Relaxed structures from a DFT study of Se on O's site in TeO2 (P41212)

They can include metastable forms and reference structures, such as a clean host or a free molecule. Learned potentials proposed many of the starting structures, and made any amorphous part.

A periodic cell (O31SeTe16), relaxed in r2SCAN with forces of up to 0.29 eV/Å left:
48
Lattice="-9.6885 0 0 0 -9.6885 0 -4.8443 -4.8443 7.7035" pbc="T T T"
Te -4.709 -9.586 0.003
O -3.09 -5.98 0.497
O -7.688 -5.808 0.493
O -7.965 -1.2 0.477
O -3.039 -1.116 0.537
O -4.206 -8.41 1.385
O -9.032 -3.561 1.395
O -4.143 -3.52 1.355
Se -9.288 -8.236 1.713
Te -2.608 -7.097 1.935
Te -7.415 -2.313 1.902
Te -2.563 -2.298 1.94
Te -7.084 -6.858 1.964
O -6.146 -10.376 2.428
O -5.956 -5.232 2.371
O -10.915 -5.55 2.458
O -11.012 -10.466 2.57
O -8.545 -11.513 3.333
O -3.75 -11.495 3.331
O -3.726 -6.523 3.339
O -8.239 -6.325 3.398
Te -5.006 -9.864 3.835
Te -9.829 -9.927 3.929
Te -9.81 -4.946 3.858
Te -4.905 -4.854 3.908
O -6.608 -8.543 4.326
O -6.604 -3.655 4.303
O -11.407 -8.556 4.357
O -11.496 -3.747 4.386
O -10.271 -6.168 5.218
O -5.55 -6.074 5.187
O -5.541 -10.957 5.274
O -10.442 -11.079 5.353
Te -7.17 -12.266 5.739
Te -11.926 -7.398 5.739
Te -12.008 -12.305 5.802
Te -7.131 -7.448 5.758
O -13.243 -8.977 6.244
O -13.346 -4.347 6.179
O -8.516 -4.152 6.24
O -8.422 -9.006 6.261
O -6.07 -12.954 7.082
O -5.975 -8.029 7.139
O -10.833 -7.933 7.18
O -10.975 -12.928 7.25
Te -4.803 -4.947 7.543
Te -14.309 -9.565 7.679
Te -9.54 -9.517 7.692

A periodic cell (O31SeTe16, charge +2), relaxed in r2SCAN with forces of up to 0.11 eV/Å left:
48
Lattice="-9.6885 0 0 0 -9.6885 0 -4.8443 -4.8443 7.7035" pbc="T T T"
Te -9.466 -4.702 0.044
Te -4.708 -4.727 0.037
O -3.075 -6.054 0.493
O -7.827 -6.007 0.486
O -3.013 -1.162 0.525
O -8.002 -1.038 0.832
O -4.165 -8.446 1.432
O -4.096 -3.613 1.406
Se -8.568 -9.105 1.485
O -8.984 -3.559 1.461
Te -2.622 -7.108 1.979
Te -7.042 -6.844 1.991
Te -2.524 -2.278 1.983
Te -7.357 -2.357 2.171
O -6.164 -5.112 2.441
O -11.01 -5.536 2.493
O -11.087 -10.394 2.608
O -6.141 -10.429 2.588
O -8.496 -6.657 3.175
O -3.869 -6.495 3.292
O -3.755 -11.53 3.368
O -8.567 -11.503 3.525
Te -4.84 -4.74 3.785
Te -4.938 -9.863 3.924
Te -9.824 -5.009 3.854
Te -9.915 -9.865 3.969
O -6.531 -8.489 4.349
O -6.569 -3.388 4.25
O -11.481 -8.489 4.384
O -11.369 -3.692 4.369
O -5.693 -5.764 5.174
O -10.287 -6.165 5.267
O -10.485 -10.974 5.426
O -5.522 -10.863 5.414
Te -7.201 -12.121 5.748
Te -11.96 -12.311 5.809
Te -7.241 -7.577 5.815
Te -11.919 -7.4 5.846
O -13.368 -4.432 6.026
O -8.391 -9.129 6.283
O -13.204 -8.978 6.334
O -8.388 -4.119 6.266
O -5.986 -12.906 7.048
O -5.979 -7.981 7.148
Te -5.139 -4.96 7.078
O -10.909 -12.955 7.223
O -10.752 -7.957 7.219
Te -9.482 -14.415 7.696

A periodic cell (O31SeTe16, charge +4), relaxed in r2SCAN with forces of up to 0.24 eV/Å left:
48
Lattice="-9.6885 0 0 0 -9.6885 0 -4.8443 -4.8443 7.7035" pbc="T T T"
O -8.261 -6.426 0.253
O -3.086 -1.407 0.324
O -3.11 -6.15 0.381
O -7.907 -1.1 0.504
Se -9.274 -7.39 1.291
O -8.919 -3.662 1.316
O -4.056 -8.686 1.366
O -4.154 -3.717 1.42
Te -2.735 -7.168 1.929
Te -2.557 -2.418 1.865
Te -7.459 -2.293 1.927
O -11.17 -10.425 2.474
O -6.207 -10.313 2.612
Te -6.333 -7.389 2.57
O -8.323 -7.34 2.806
O -1.817 -5.479 2.764
O -6.477 -5.533 3.024
O -4.241 -6.717 3.057
O -3.806 -11.698 3.28
O -8.696 -11.554 3.284
Te -4.782 -10.076 3.828
Te -9.913 -9.923 3.795
Te -10.07 -4.923 3.843
Te -5.004 -4.713 4.005
O -11.416 -8.463 4.285
O -6.455 -3.428 4.337
O -6.341 -8.103 4.363
O -11.233 -3.52 4.44
O -10.285 -6.095 5.291
O -10.312 -10.827 5.386
O -5.478 -10.835 5.396
O -5.439 -5.724 5.57
Te -11.926 -7.432 5.76
Te -11.914 -12.186 5.932
Te -7.153 -12.183 5.861
Te -7.249 -7.222 5.949
O -13.172 -9.032 6.242
O -13.178 -4.154 6.203
O -8.379 -4.157 6.186
O -8.249 -8.914 6.286
O -10.761 -7.964 7.149
O -5.895 -7.76 7.138
O -5.977 -12.888 7.152
O -10.758 -12.789 7.272
Te -4.778 -9.431 7.536
Te -14.382 -4.894 7.467
Te -9.547 -14.441 7.559
Te -9.515 -9.53 7.602

A periodic cell (O31SeTe16, charge -2), relaxed in r2SCAN with forces of up to 0.22 eV/Å left:
48
Lattice="-9.6885 0 0 0 -9.6885 0 -4.8443 -4.8443 7.7035" pbc="T T T"
Te -4.737 -9.557 0.002
Te -4.67 -4.724 0.028
O -7.556 -5.882 0.164
O -7.976 -1.248 0.442
O -2.962 -5.941 0.577
O -2.981 -0.992 0.615
O -4.038 -3.426 1.207
O -4.242 -8.321 1.324
O -8.904 -3.683 1.331
Se -9.293 -8.191 1.587
Te -7.234 -6.636 1.915
Te -7.434 -2.348 1.899
Te -2.563 -7.147 1.972
Te -2.511 -2.228 1.957
O -5.789 -5.071 2.204
O -6.211 -10.35 2.439
O -10.853 -5.78 2.631
O -11.052 -10.358 2.654
O -8.624 -11.512 3.266
O -3.771 -11.474 3.292
O -3.717 -6.505 3.34
Te -5.078 -9.807 3.831
Te -4.843 -4.819 3.831
Te -9.791 -9.823 3.934
Te -9.639 -5.304 4.014
O -11.279 -3.553 4.248
O -6.663 -3.613 4.187
O -11.332 -8.39 4.338
O -6.628 -8.577 4.377
O -8.706 -7.007 4.36
O -5.703 -5.998 4.99
O -5.59 -10.976 5.232
O -10.432 -10.906 5.406
O -10.707 -5.869 5.51
Te -11.91 -12.263 5.699
Te -7.194 -12.301 5.682
Te -7.244 -7.481 5.779
Te -12.018 -7.416 5.801
O -13.301 -9.11 6.074
O -13.317 -4.419 6.1
O -8.415 -9.069 6.248
O -8.476 -4.25 6.217
O -6.042 -13.001 6.962
O -10.878 -12.959 7.109
O -5.892 -8.186 7.135
O -10.892 -8.055 7.178
Te -4.787 -4.978 7.444
Te -14.31 -9.637 7.595

A periodic cell (O31SeTe16, charge -1, atomic moments summing to 0.7 μB), relaxed in r2SCAN with forces of up to 0.17 eV/Å left:
48
Lattice="-9.6885 0 0 0 -9.6885 0 -4.8443 -4.8443 7.7035" pbc="T T T"
Te -4.691 -9.609 0.01
O -7.521 -5.922 0.263
O -8.016 -1.269 0.44
O -2.97 -5.904 0.522
O -3 -1.064 0.595
O -4.18 -8.35 1.306
O -4.126 -3.46 1.304
O -8.942 -3.69 1.358
Se -9.188 -8.225 1.662
Te -6.958 -6.897 1.784
Te -2.534 -7.084 1.928
Te -7.453 -2.355 1.889
Te -2.541 -2.268 1.976
O -5.95 -5.167 2.312
O -6.19 -10.357 2.419
O -11.046 -10.401 2.621
O -10.837 -5.69 2.577
O -8.607 -11.535 3.293
O -3.774 -11.47 3.327
O -3.718 -6.502 3.288
Te -5.064 -9.834 3.822
Te -4.887 -4.844 3.849
Te -9.82 -9.887 3.949
O -8.474 -6.649 4.026
Te -9.719 -5.121 4.011
O -6.647 -8.545 4.319
O -11.453 -3.625 4.273
O -6.622 -3.645 4.274
O -11.33 -8.427 4.35
O -5.598 -6.079 5.072
O -5.608 -10.943 5.253
O -10.456 -10.987 5.392
O -10.563 -5.955 5.496
Te -11.995 -12.294 5.742
Te -7.19 -12.291 5.725
Te -7.204 -7.379 5.681
Te -12.014 -7.416 5.784
O -13.265 -9.087 6.135
O -13.369 -4.386 6.127
O -8.483 -8.964 6.212
O -8.457 -4.251 6.23
O -10.922 -13.024 7.105
O -6.057 -12.939 7.058
O -5.932 -8.137 7.098
O -10.922 -8.012 7.211
Te -4.831 -4.961 7.491
Te -14.374 -9.574 7.587
Te -9.529 -9.507 7.686

A periodic cell (O31SeTe16, charge +1, atomic moments summing to 0.7 μB), relaxed in r2SCAN with forces of up to 0.36 eV/Å left:
48
Lattice="-9.6885 0 0 0 -9.6885 0 -4.8443 -4.8443 7.7035" pbc="T T T"
Te -4.67 -9.594 0.015
Te -9.487 -4.711 0.005
Te -4.667 -4.721 0.019
O -3.042 -6.057 0.497
O -7.783 -5.893 0.52
O -3.022 -1.156 0.544
O -8.026 -1.183 0.591
O -4.175 -8.44 1.425
O -4.056 -3.611 1.385
O -9.064 -3.59 1.46
Se -8.873 -8.741 1.6
Te -2.585 -7.129 1.98
Te -7.035 -6.79 2.008
Te -7.461 -2.319 1.994
Te -2.537 -2.29 1.985
O -6.063 -5.106 2.399
O -6.185 -10.394 2.5
O -10.926 -5.588 2.492
O -11.125 -10.394 2.654
O -3.802 -11.548 3.337
O -8.345 -6.463 3.342
O -3.792 -6.505 3.295
O -8.616 -11.518 3.424
Te -4.986 -9.879 3.854
Te -9.801 -4.974 3.872
Te -4.871 -4.772 3.856
Te -9.898 -9.91 3.989
O -6.567 -8.504 4.33
O -6.561 -3.532 4.317
O -11.437 -8.492 4.401
O -11.445 -3.698 4.369
O -5.604 -5.916 5.188
O -5.536 -10.898 5.346
O -10.269 -6.133 5.28
O -10.48 -11.026 5.434
Te -12.002 -12.325 5.825
Te -7.165 -12.204 5.766
Te -7.194 -7.519 5.786
Te -11.909 -7.388 5.84
O -13.357 -4.413 6.077
O -8.369 -9.099 6.274
O -13.203 -8.962 6.326
O -8.421 -4.14 6.293
O -5.986 -12.928 7.086
O -5.961 -7.991 7.134
O -10.945 -12.964 7.24
O -10.746 -7.963 7.212
Te -5.02 -4.986 7.249

A periodic cell (O31SeTe16, charge -2), relaxed in r2SCAN with forces of up to 0.24 eV/Å left:
48
Lattice="-9.6885 0 0 0 -9.6885 0 -4.8443 -4.8443 7.7035" pbc="T T T"
O -7.539 -5.847 0.211
O -2.926 -6.003 0.369
O -8.014 -1.285 0.413
O -3.16 -1.269 0.567
O -4.135 -8.479 1.279
O -8.957 -3.676 1.344
Te -6.305 -6.741 1.392
O -4.182 -3.755 1.387
Se -8.992 -8.216 1.728
Te -2.491 -7.096 1.895
Te -7.461 -2.364 1.867
Te -2.597 -2.38 2.013
O -6.185 -10.377 2.413
O -11.119 -10.457 2.567
O -10.92 -5.656 2.553
O -6.366 -5.215 2.676
O -3.849 -6.502 3.061
O -3.846 -11.58 3.317
O -8.628 -11.531 3.253
Te -5.089 -9.803 3.82
Te -9.855 -9.873 3.861
O -8.556 -6.72 3.93
Te -4.945 -4.836 3.881
Te -9.668 -5.212 3.966
O -6.519 -8.464 4.252
O -11.36 -8.398 4.314
O -11.521 -3.625 4.263
O -6.559 -3.611 4.434
O -5.386 -6.114 5.159
O -10.507 -10.999 5.31
O -5.655 -10.869 5.29
O -10.572 -5.931 5.484
Te -12.061 -12.265 5.703
Te -7.103 -7.382 5.696
Te -7.21 -12.232 5.811
Te -12.018 -7.41 5.793
O -13.295 -9.055 6.1
O -8.373 -8.814 6.11
O -13.399 -4.277 6.188
O -8.44 -4.275 6.26
O -10.952 -12.946 7.121
O -5.932 -8.159 7.116
O -6.093 -12.823 7.185
O -10.954 -8.004 7.23
Te -14.318 -9.612 7.589
Te -9.464 -9.637 7.574
Te -4.826 -4.86 7.598
Te -9.548 -4.859 7.684

A periodic cell (O31SeTe16, charge +1, atomic moments summing to 0.8 μB), relaxed in r2SCAN with forces of up to 0.31 eV/Å left:
48
Lattice="-9.6885 0 0 0 -9.6885 0 -4.8443 -4.8443 7.7035" pbc="T T T"
O -3.092 -5.967 0.473
O -7.986 -1.179 0.485
O -3.032 -1.105 0.518
O -7.878 -6.002 0.582
O -4.13 -3.522 1.309
O -4.223 -8.399 1.372
O -9.038 -3.555 1.396
Se -9.303 -8.244 1.688
Te -2.645 -7.098 1.916
Te -7.427 -2.303 1.903
Te -2.56 -2.303 1.903
Te -7.037 -6.887 2.049
O -5.978 -5.233 2.347
O -6.138 -10.384 2.429
O -10.892 -5.583 2.447
O -10.966 -10.437 2.48
O -3.718 -11.493 3.316
O -3.747 -6.514 3.325
O -8.544 -11.49 3.353
O -8.213 -6.392 3.463
Te -4.986 -9.877 3.829
Te -9.848 -9.94 3.907
Te -9.824 -4.959 3.866
Te -4.912 -4.84 3.885
O -6.587 -8.523 4.308
O -6.598 -3.647 4.293
O -11.396 -8.587 4.356
O -11.488 -3.76 4.367
O -10.295 -6.174 5.227
O -5.557 -6.044 5.185
O -10.421 -11.064 5.31
O -5.529 -10.963 5.27
Te -7.154 -12.269 5.741
Te -11.933 -7.426 5.743
Te -7.159 -7.442 5.729
Te -12.019 -12.336 5.792
O -8.463 -9.032 6.177
O -13.337 -4.34 6.169
O -8.486 -4.161 6.235
O -13.217 -9.02 6.289
O -6.031 -12.959 7.084
O -6.007 -8.022 7.124
O -10.948 -12.918 7.215
O -10.832 -7.935 7.182
Te -4.839 -5.003 7.474
Te -9.545 -14.432 7.69
Te -14.371 -9.538 7.68
Te -9.545 -9.527 7.657

A periodic cell (O63SeTe32), relaxed in r2SCAN with forces of up to 0.12 eV/Å left:
96
Lattice="0 9.6885 -7.7035 9.6885 0 -7.7035 -9.6885 0 -7.7035" pbc="T T T"
O -1.323 8.915 -20.505
O 1.155 7.903 -19.776
Te -0.126 9.458 -19.154
O -1.769 5.943 -18.719
O 4.137 8.398 -17.876
O -0.676 8.286 -17.734
Te -2.267 7.072 -17.287
Te 2.532 7.133 -17.346
O -3.637 5.458 -16.822
O 1.203 5.553 -16.845
O -5.986 6.598 -15.879
O 3.65 6.588 -15.935
O -1.235 6.437 -15.841
Te -4.726 4.952 -15.373
Te 0.207 4.963 -15.358
Te 4.967 5.008 -15.404
O -3.095 3.701 -14.872
O 2.017 3.94 -14.868
O -7.932 8.47 -14.947
O -3.101 8.496 -14.916
O 1.753 8.551 -14.875
O 6.633 8.618 -14.837
O 5.521 6.201 -14.074
O -4.188 6.09 -13.973
O 0.637 6.162 -13.972
Se 0.406 1.484 -13.751
Te -2.63 2.559 -13.45
Te -7.412 7.378 -13.498
Te -2.571 7.38 -13.49
Te 2.288 7.418 -13.471
Te 7.115 7.413 -13.462
Te 2.604 2.862 -13.417
O -1.236 8.968 -13.053
O -6.139 4.172 -12.963
O 3.757 4.456 -12.965
O -6.135 8.998 -12.99
O 3.575 9.012 -12.953
O -1.229 4.12 -12.925
O 5.999 3.128 -12.075
O 5.936 7.878 -12.052
O -3.681 7.96 -12.077
O -3.739 3.109 -12.028
O 1.446 3.395 -11.996
O 1.177 7.96 -12.047
Te -5.015 9.538 -11.573
Te -0.164 9.536 -11.612
Te 4.727 9.524 -11.552
Te -5.041 4.708 -11.532
Te 9.527 4.675 -11.534
Te -0.15 4.757 -11.525
Te 4.831 4.813 -11.434
O -6.553 1.178 -11.067
O 3.076 1.162 -11.05
O -6.644 5.994 -11.054
O -1.726 1.126 -10.992
O -1.834 5.955 -11.049
O 3.197 6.044 -10.997
O 8.976 3.504 -10.17
O 4.187 3.588 -10.167
O -0.743 8.396 -10.228
O -5.608 3.597 -10.107
O -0.608 3.551 -10.15
O 4.179 8.465 -10.09
Te 7.35 2.208 -9.718
Te -7.142 2.241 -9.637
Te -2.258 2.284 -9.612
Te 2.565 2.292 -9.634
Te -2.352 7.091 -9.642
Te 2.596 7.144 -9.592
O 6.045 0.617 -9.179
O -3.624 5.507 -9.155
O -3.576 0.706 -9.101
O 1.284 0.698 -9.068
O 1.286 5.524 -9.103
O 8.48 1.546 -8.385
O -1.19 6.562 -8.257
O -6.043 1.704 -8.206
O 3.706 1.747 -8.235
O -1.147 1.766 -8.182
Te 0.073 9.603 -7.926
Te -4.698 0.132 -7.701
Te 0.145 0.149 -7.674
Te 4.965 0.134 -7.711
Te 0.142 4.977 -7.71
O -3.112 3.713 -7.192
O 1.727 3.676 -7.178
O -4.169 1.259 -6.289
O 5.455 1.295 -6.307
O 0.652 6.115 -6.299
O 0.659 1.267 -6.247
Te -2.562 2.582 -5.784
Te 2.276 2.557 -5.764
O -1.257 4.16 -5.278
O 1.168 3.081 -4.334
O -1.847 1.118 -3.472
O 1.261 0.513 -1.553

A periodic cell (O63SeTe32, charge +2), relaxed in r2SCAN with forces of up to 0.13 eV/Å left:
96
Lattice="0 9.6885 -7.7035 9.6885 0 -7.7035 -9.6885 0 -7.7035" pbc="T T T"
O -1.394 8.95 -20.487
O 1.13 7.845 -19.638
Te -0.215 9.506 -19.133
O -1.779 6.044 -18.74
O 4.233 8.436 -17.759
O -0.73 8.389 -17.685
Te -2.308 7.115 -17.273
Te 2.564 7.159 -17.3
O -3.623 5.48 -16.821
O 1.257 5.58 -16.831
O -1.219 6.498 -15.856
O 3.71 6.57 -15.924
O -5.981 6.638 -15.837
Te -4.722 4.963 -15.382
Te 0.17 5.002 -15.397
Te 4.95 4.97 -15.398
O -3.103 3.636 -14.932
O 1.872 3.708 -14.927
O -3.134 8.464 -14.907
O 1.725 8.529 -14.884
O 6.614 8.574 -14.882
O -7.948 8.657 -14.618
O 5.54 6.112 -14.053
Se 1.134 0.58 -13.953
O -4.132 6.041 -13.951
O 0.666 6.097 -13.958
Te -2.617 2.542 -13.476
Te -2.559 7.379 -13.474
Te 2.662 2.866 -13.441
Te 7.101 7.427 -13.448
Te 2.258 7.474 -13.427
Te -7.381 7.309 -13.28
O -1.317 9.071 -13.058
O -1.288 4.123 -12.97
O -6.171 4.214 -12.959
O 3.519 4.576 -12.921
O 3.506 9.058 -12.941
O -6.113 8.897 -12.843
O 1.208 3.051 -12.238
O 5.87 3.215 -12.156
O -3.748 3.087 -12.071
O 5.862 7.879 -12.089
O 1.066 8.052 -12.05
O -3.673 7.897 -12.038
Te -5.011 4.699 -11.565
Te -0.13 4.66 -11.591
Te 9.479 4.743 -11.562
Te 4.696 9.554 -11.556
Te 4.743 4.897 -11.468
Te -4.938 9.517 -11.507
O -6.554 1.246 -11.123
O -1.717 5.992 -11.065
O -6.581 6.089 -11.07
O -1.766 1.149 -11.02
O 3.162 1.17 -11.038
O 3.128 6.161 -10.995
O -0.624 3.528 -10.177
O 4.125 3.69 -10.181
O -0.844 8.729 -10.228
O -5.622 3.63 -10.121
O 8.917 3.628 -10.146
O 4.131 8.531 -10.072
Te 7.292 2.37 -9.769
Te -7.127 2.284 -9.665
Te -2.277 2.285 -9.601
Te 2.571 2.273 -9.637
Te -2.432 6.971 -9.634
Te 2.575 7.193 -9.531
O -3.598 5.423 -9.173
O -3.539 0.679 -9.089
O 1.311 0.683 -9.089
O 6.137 0.686 -9.139
O 1.304 5.542 -9.12
O 8.537 1.664 -8.454
Te -0.281 9.612 -8.405
O -6.027 1.683 -8.273
O -1.169 6.6 -8.299
O -1.126 1.771 -8.206
O 3.741 1.796 -8.244
Te -4.689 0.121 -7.706
Te 0.132 0.153 -7.715
Te 4.99 0.16 -7.727
Te 0.174 4.994 -7.718
O -3.138 3.676 -7.252
O 1.724 3.697 -7.197
O -4.189 1.251 -6.283
O 0.664 1.261 -6.277
O 5.489 1.268 -6.281
O 0.677 6.172 -6.332
Te -2.613 2.607 -5.784
Te 2.257 2.585 -5.763
O -1.33 4.223 -5.274
O 1.112 3.12 -4.367
Te -0.131 0.006 -4.052
O -1.879 1.339 -3.527
O 1.192 0.475 -1.71

A periodic cell (O63SeTe32, charge +4), relaxed in r2SCAN with forces of up to 0.16 eV/Å left:
96
Lattice="0 9.6885 -7.7035 9.6885 0 -7.7035 -9.6885 0 -7.7035" pbc="T T T"
O -1.335 9.011 -20.694
O 1.078 7.873 -19.746
Te -0.203 9.502 -19.273
O -1.801 6.089 -18.699
O 4.23 8.438 -17.758
O -0.709 8.464 -17.8
O -5.585 8.568 -17.773
Te 2.547 7.134 -17.299
Te -2.349 7.234 -17.323
O 1.247 5.549 -16.866
O -3.599 5.594 -16.783
O 3.682 6.545 -15.913
O -6.011 6.676 -15.862
O -1.167 6.699 -15.907
Te -0.007 5.12 -15.531
Te -4.739 4.988 -15.39
O 1.459 3.206 -15.105
O -3.191 3.614 -14.923
O -3.1 8.403 -14.93
O 6.501 8.4 -14.931
O 1.714 8.477 -14.937
O -7.933 8.585 -14.788
Se 0.432 2.257 -14.123
O 0.698 5.996 -14.039
O 5.454 6.015 -13.906
O -4.123 6.054 -13.948
Te -2.53 7.307 -13.53
Te 2.223 7.414 -13.47
Te -2.76 2.518 -13.443
Te -7.42 7.372 -13.402
Te 7.038 7.353 -13.428
O -6.296 4.231 -12.937
O -1.42 8.997 -12.923
O 3.464 9.014 -12.942
Te 3.431 2.299 -12.833
O -1.46 4.183 -12.793
O -6.119 9.028 -12.807
O 1.399 2.246 -12.636
O 3.248 4.157 -12.405
O 5.545 2.984 -12.308
O -3.953 3.008 -12.089
O 1.015 7.9 -12.091
O -3.709 7.716 -12.04
O 5.901 7.917 -12.046
Te -5.089 4.707 -11.562
Te 9.418 4.7 -11.567
Te -0.202 9.552 -11.6
Te 4.629 9.597 -11.585
Te -0.319 4.81 -11.463
Te -4.736 9.294 -11.547
Te 4.671 4.942 -11.288
O -1.709 1.209 -11.067
O -6.593 1.251 -11.129
O 3.371 1.567 -11.055
O -6.605 6.089 -11.07
O -1.68 6.093 -10.951
O 3.193 6.215 -10.991
O -0.661 3.605 -10.07
O 8.951 3.624 -10.095
O -5.614 3.672 -10.072
O -0.72 8.529 -10.071
O 4.194 3.872 -9.832
Te -2.305 2.239 -9.599
Te -7.108 2.268 -9.613
Te 7.384 2.255 -9.618
Te -2.308 7.179 -9.488
Te 2.563 7.269 -9.534
Te 2.495 2.46 -9.406
O -8.333 0.517 -9.19
O 1.258 5.565 -9.156
O -3.484 0.578 -9.146
O 6.162 0.612 -9.086
O 1.347 0.793 -9.122
O -3.521 5.551 -9.05
O 8.59 1.645 -8.299
O -5.903 1.684 -8.289
O -1.134 1.751 -8.203
O 3.737 1.798 -8.211
O -1.107 6.656 -8.147
Te 0.157 9.632 -7.881
Te -4.696 0.06 -7.795
Te 4.965 0.07 -7.74
Te 0.157 0.161 -7.749
Te -4.71 4.978 -7.705
Te 0.151 5.002 -7.746
O 1.754 3.548 -7.356
O -3.143 3.603 -7.252
O -4.103 1.099 -6.342
O 5.483 1.148 -6.272
O 0.67 1.197 -6.28
O 0.76 6.028 -6.29
Te -2.643 2.547 -5.778
Te 2.228 2.558 -5.759
O -1.614 4.209 -5.107
O 0.946 3.118 -4.51
O -1.817 1.224 -3.401

A periodic cell (O63SeTe32, charge -2), relaxed in r2SCAN with forces of up to 0.10 eV/Å left:
96
Lattice="0 9.6885 -7.7035 9.6885 0 -7.7035 -9.6885 0 -7.7035" pbc="T T T"
O -1.322 9.03 -20.402
O 1.169 7.942 -19.783
Te 4.657 9.617 -19.267
Te -0.086 9.575 -19.107
O -1.646 6.013 -18.698
O 4.218 8.435 -17.862
O -0.652 8.41 -17.676
Te 2.587 7.189 -17.397
Te -2.189 7.103 -17.252
O 1.201 5.641 -16.967
O -3.509 5.422 -16.776
O 3.653 6.592 -15.974
O -1.134 6.492 -15.831
Te -4.629 4.9 -15.37
Te 0.345 4.958 -15.429
O 2.153 3.95 -15.202
O -3.054 8.43 -14.876
O -7.832 8.495 -14.948
O 1.758 8.576 -14.868
O -2.997 3.668 -14.795
O 6.843 8.771 -14.813
O 5.698 6.373 -14.304
O -4.167 6.042 -13.95
O 0.785 6.121 -14.022
Se 0.482 1.548 -13.765
Te 2.53 3.102 -13.458
Te -7.385 7.393 -13.483
Te 2.335 7.433 -13.482
Te 7.225 7.509 -13.492
Te -2.568 2.489 -13.378
Te -2.511 7.353 -13.409
O 3.981 4.685 -13.165
O -6.1 4.159 -12.965
O -6.111 9.005 -12.968
O -1.194 8.956 -13.019
O 3.596 9.046 -12.968
O -1.203 3.921 -12.753
O 6.051 3.166 -12.11
O 5.953 7.877 -12.12
O -3.66 8.011 -12.076
O 1.211 7.96 -12.054
O -3.734 3.069 -11.994
Te -4.966 4.709 -11.563
Te 4.757 9.523 -11.569
Te -0.087 9.557 -11.606
Te 4.893 4.854 -11.522
Te -0.004 4.37 -11.352
O -1.719 6.178 -11.179
O -6.486 1.202 -11.123
O 0.9 2.703 -11.052
O 3.184 6.045 -11.075
O -6.561 6.071 -11.109
O 3.025 1.089 -10.993
O -1.648 1.274 -10.951
O 4.127 3.602 -10.374
O -0.679 8.509 -10.172
O 9.056 3.572 -10.143
O -5.592 3.656 -10.133
O 4.162 8.437 -10.136
O -1.103 3.882 -9.861
Te 7.419 2.223 -9.717
Te -2.306 7.12 -9.708
Te -7.05 2.234 -9.641
Te 2.49 2.28 -9.626
Te 2.623 7.096 -9.62
Te -2.348 2.282 -9.52
O -3.581 5.521 -9.272
O 6.113 0.681 -9.182
O -3.46 0.479 -9.115
O 1.296 5.438 -9.12
O 1.241 0.719 -9.038
O 8.598 1.553 -8.438
O -5.826 1.669 -8.354
O -1.131 6.575 -8.307
O 3.75 1.617 -8.236
O 3.762 6.516 -8.245
O -1.177 1.766 -8.126
Te 0.169 9.616 -7.925
Te -4.635 5.065 -7.752
Te -4.62 0.068 -7.691
Te 5 0.166 -7.721
Te 0.108 5.017 -7.708
Te 0.12 0.142 -7.636
O -3.021 3.771 -7.19
O 1.719 3.7 -7.108
O -4.027 1.241 -6.345
O 5.44 1.302 -6.277
O 0.671 6.195 -6.341
O 0.648 1.265 -6.222
Te -2.488 2.61 -5.793
Te 2.305 2.562 -5.748
O -1.205 4.2 -5.245
O 1.214 3.074 -4.302
Te -0.079 4.717 -3.821
O -1.777 1.183 -3.503
O 1.382 0.491 -1.55

A periodic cell (O63SeTe32, charge -1, atomic moments summing to 0.7 μB), relaxed in r2SCAN with forces of up to 0.12 eV/Å left:
96
Lattice="0 9.6885 -7.7035 9.6885 0 -7.7035 -9.6885 0 -7.7035" pbc="T T T"
O -1.312 8.994 -20.433
O 1.174 7.919 -19.753
Te 4.66 9.581 -19.276
Te -0.085 9.513 -19.108
O -1.69 5.961 -18.679
O 4.159 8.44 -17.86
O -0.648 8.347 -17.687
Te 2.571 7.151 -17.349
Te -2.202 7.062 -17.235
O 1.254 5.551 -16.874
O -3.569 5.443 -16.775
O 3.682 6.603 -15.929
O -1.135 6.417 -15.821
Te 0.304 4.918 -15.378
Te 5.013 5.041 -15.404
Te -4.661 4.92 -15.341
O 2.162 3.856 -15.056
O -3.036 8.415 -14.881
O -7.891 8.476 -14.941
O 1.746 8.533 -14.872
O -3.017 3.713 -14.806
O 6.698 8.687 -14.78
O 5.599 6.234 -14.095
O 0.773 6.053 -13.962
O -4.182 6.067 -13.927
Se 0.537 1.509 -13.734
Te 2.777 2.774 -13.584
Te -7.408 7.379 -13.481
Te 2.327 7.423 -13.466
Te -2.56 2.548 -13.388
Te -2.528 7.343 -13.392
Te 7.17 7.468 -13.445
O 3.748 4.533 -13.015
O -6.135 9.02 -12.982
O -1.227 8.95 -12.999
O 3.613 9.02 -12.972
O -6.105 4.153 -12.943
O -1.226 4.024 -12.795
O 5.96 3.125 -12.125
O -3.696 8.005 -12.072
O -3.716 3.076 -11.988
O 5.962 7.874 -12.031
O 1.201 7.962 -12.048
Te -0.116 9.546 -11.59
Te 4.748 9.519 -11.553
O 1.151 3.114 -11.461
Te -4.986 4.698 -11.532
Te 9.584 4.681 -11.505
Te 4.819 4.819 -11.478
Te -0.067 4.582 -11.385
O -6.529 1.181 -11.131
O -6.577 6.031 -11.057
O -1.868 6.132 -11.118
O 3.04 1.158 -11.043
O 3.175 6.025 -10.998
O -1.605 1.262 -10.948
O 4.164 3.58 -10.229
O -0.709 8.463 -10.178
O 9.047 3.535 -10.116
O -5.579 3.609 -10.108
O 4.156 8.452 -10.111
O -0.924 3.792 -9.872
Te -7.076 2.219 -9.657
Te 7.391 2.224 -9.689
Te 2.524 2.34 -9.669
Te -2.357 7.139 -9.648
Te 2.602 7.117 -9.574
Te -2.31 2.282 -9.532
O 6.089 0.671 -9.163
O -3.601 5.524 -9.173
O -3.457 0.505 -9.123
O 1.229 0.723 -9.065
O 1.283 5.489 -9.077
O 8.541 1.568 -8.369
O -5.895 1.61 -8.341
O 3.719 1.715 -8.265
O -1.169 6.58 -8.268
O 3.734 6.559 -8.184
O -1.186 1.761 -8.103
Te 0.112 9.615 -7.917
Te -4.598 0.018 -7.709
Te 0.126 0.147 -7.658
Te 4.955 0.209 -7.71
Te 0.099 5.014 -7.684
O -3.06 3.726 -7.181
O 1.707 3.707 -7.114
O -4.056 1.199 -6.345
O 5.443 1.351 -6.298
O 0.646 6.177 -6.293
O 0.663 1.25 -6.225
Te -2.526 2.585 -5.774
Te 2.286 2.554 -5.757
O -1.243 4.167 -5.215
O 1.196 3.064 -4.306
O -1.801 1.166 -3.459
O 1.31 0.495 -1.552
